Simulation summary

HSE06@PBE run on MgZn2SeTe2 (010) (space group Imm2, #44), 4.3 Å film finished: calculated smallest valence-to-conduction band gap at the same k-point = 2.620 eV
SCAN run on marcasite-type iron diselenide (100) (space group Pnnm, #58), 16.5 Å film (remark: doubtful: it includes the strain energy of another functional's geometry) finished: E_surf = 1.8 J/m²
LDA run on CoAl7 (space group P2/m), (110) surface, 9.6 Å film (remark: doubtful: it includes the strain energy of another functional's geometry) finished: E_surf = 0.7 J/m²
PET-OMat-S (machine-learned potential) run on CaGa2 (space group P6_3/mmc, #194) finished: ΔEf = -0.5 eV atom⁻¹; vs observed: formation enthalpy -116 kJ/mol (give or take 0.05, at 298 K, by liquid-gallium solution calorimetry)